| Compound | Symmetry | Case | Functional | Remark | Mean atomic volume [Å³ per atom] | measured |
|---|---|---|---|---|---|---|
| Ba2TiOF6 | Cc | - | PET-OMat-S (machine-learned potential) | - | 16.2 | volume 15.49 Å³/atom (diffraction) |
| Nb2SSeTe2 | P3m1 | - | PBE+D3(BJ) | - | 22.8 | - |
| W4Se7S | Cm | (001) plane strained biaxially by -3% | GFN1-xTB (tight binding) | - | 17.6 | - |
| cuprostibite (Cu2Sb) | - | (001) plane strained biaxially by +0.75% | DFT (LDA) | - | 15.5 | unstrained Cu2Sb (P4/nmm): volume 16.28 Å³/atom (diffraction) |
| ilmenite-type ZnSnO3 | R-3 | - | DFT-PBEsol | - | 11.4 | - |
| La2CoNi | R3m | at 6 GPa | rev-vdW-DF2 | - | 22.3 | - |
| In2AlSb2As | P3m1 | (0001) plane strained biaxially by +2.4% | DFT-PBE | - | 33.1 | - |
| Mo2Se3Te | P3m1 | (0001) plane strained biaxially by +0.8% | PBE+D3(BJ) | - | 21.0 | - |
| Hf3ZrO8 | Pmm2 | +1% uniaxial deformation along [001] | PET-MAD-S 1.6 (machine-learned potential) | - | 11.2 | - |
| SrZn2Ga2 | P4/nmm | - | PW91 | - | 20.9 | - |
| AlIn5PAs5 | Pm | - | DFT-r2SCAN | - | 27.0 | - |
| PbGeO2 | Cm | - | vdW-DF-cx | - | 16.9 | - |
| Li2MnF6 | Cmmm | - | PET-OMat-S (machine-learned potential) | - | 11.6 | Li2MnF6 (P-3m1): volume 10.44 Å³/atom (diffraction) |
| Pt4Pd | C2/m | - | MACE-MPA-0 (machine-learned potential) | - | 15.6 | - |
| trigonal Te | P3121 | -2% biaxial strain in the (0001) plane | DFT-PBEsol | - | 30.9 | unstrained Te (P3221): volume 33.77 Å³/atom (diffraction) |
| TaWC2 | P4/mmm | -1.2% biaxial strain in the (001) plane | DFT-PBE | - | 10.5 | - |
| HfZr2TiS8 | Amm2 | - | DFT-PBE | - | 26.7 | - |
| MgCdSc4O8 | F-43m | - | WC | - | 12.4 | - |
| PbGeSe3 | P3m1 | -1.5% biaxial strain in the (0001) plane | r²SCAN+rVV10 | doubtful: it relaxed to a cell whose proportions differ from the given one's by over 8% | 24.9 | - |
| CdZn3S2Se2 | P3m1 | - | DFT-PBE | - | 23.2 | - |
| HgSnSeTe | Ima2 | at 6 GPa | PET-MAD-S 1.6 (machine-learned potential) | - | 24.8 | - |
| YAlO3 | I4/mcm | - | MACE-MPA-0 (machine-learned potential) | - | 10.3 | YAlO3 (P63/mmc): volume 12.34 Å³/atom (diffraction) |
| Fe4GeSi3 | R3 | (0001) plane strained biaxially by +1% | MACE-MPA-0 (machine-learned potential) | - | 11.4 | - |
| Ba3CdTa2O9 | P-3m1 | +1.5% biaxial strain in the (0001) plane | DFT-PBE | - | 15.3 | - |